Computed values

Cu2InGaSe2S2 (Fmm2) by SevenNet-0 (machine-learned potential) -> volume 22.0 A^3/atom
Ti2NiPt (P4mm) by DFT-LDA -> volume 14.0 A^3/atom
InAl2GaAs2Sb2 (Pm), ε_biax = +1.5% in the (010) plane by DFT (PBEsol) -> volume 27.6 A^3/atom
SnGe3 (Cm) by HSE06 hybrid DFT -> volume 25.8 A^3/atom
Y2CuAl3 (Cm) by rev-vdW-DF2 -> volume 20.3 A^3/atom
MgPdO3 (P6322) by SevenNet-l3i5 (machine-learned potential) -> volume 11.6 A^3/atom
HfZr5Rh4Cu2 (I4mm), ε_biax = +4.5% in the (110) plane by HISS -> volume 17.8 A^3/atom
Ta3Ru (P4/mmm) by DFT (PBEsol) -> volume 16.5 A^3/atom
Pb5CdS5Se (P3m1), uniaxial strain ε = +1% along [0001] by DFT-LDA -> volume 24.1 A^3/atom
ScGaAl2N4 (P-42m), ε_biax = +1.5% in the (001) plane by r2SCAN meta-GGA -> volume 11.8 A^3/atom
TaNbW2C3 (R3m) by HSE06 hybrid DFT -> volume 11.7 A^3/atom
BaNiSn3 (I4mm), -1% biaxial strain in the (001) plane by HSE06 hybrid DFT -> volume 25.1 A^3/atom
PdNiGe (P4/nmm) by r2SCAN+rVV10 -> volume 13.3 A^3/atom
AuNa2Ag (I-4m2) by HSE06 hybrid DFT -> volume 20.9 A^3/atom
Au2As (Fm-3m) by SCAN -> volume 19.8 A^3/atom
Mg2Hg2Se3Te (R3m) by r2SCANh -> volume 29.3 A^3/atom
Y2CSe (R-3m) by HSE06 hybrid DFT -> volume 20.1 A^3/atom
Mg4CdZnO6 (Pm) by SevenNet-l3i5 (machine-learned potential) -> volume 15.9 A^3/atom
Cd5HgSe4Te2 (P3m1) by r2SCAN meta-GGA -> volume 31.0 A^3/atom
Mg4TeS2Se (Pmm2) by PET-OMAD-S (machine-learned potential) -> volume 25.8 A^3/atom
Ba2MgSbO6 (Fm-3m) by r2SCAN+D3(BJ) -> volume 13.6 A^3/atom
Ru2Ga3 (I4/mmm) by MACE-MPA-0 (machine-learned potential) -> volume 14.2 A^3/atom
CuZn2Si (Pmm2) by PET-OMAD-S (machine-learned potential) -> volume 13.4 A^3/atom
Zn4SSe3 (P-43m) by PET-MAD-S 1.6+D3(BJ) (machine-learned potential) -> volume 21.5 A^3/atom
Ti4Pd (I4/mmm) by r2SCAN meta-GGA -> volume 16.5 A^3/atom
Ti2Ru3PtAl2 (P4/mmm) by OFR2 -> volume 14.0 A^3/atom
chalcopyrite AgGaSe2 (I-42d) by MS1 -> volume 25.0 A^3/atom [expt.: volume = 24.26 Å³/atom (diffraction)]
Ba2GaTaO6 (P4/mmm) by r2SCAN meta-GGA -> volume 13.3 A^3/atom
HfMoSi2C4 (P3m1), -1% biaxial strain in the (0001) plane by HSE06 hybrid DFT -> volume 12.1 A^3/atom
NaLuO2 (I41/amd) by LAK -> volume 13.0 A^3/atom
Ti2CGe MAX phase (P63/mmc) by MACE-MPA-0 (machine-learned potential) -> volume 13.4 A^3/atom
SrSnV2O8 (P-3m1) by PET-OMat-S (machine-learned potential) -> volume 16.1 A^3/atom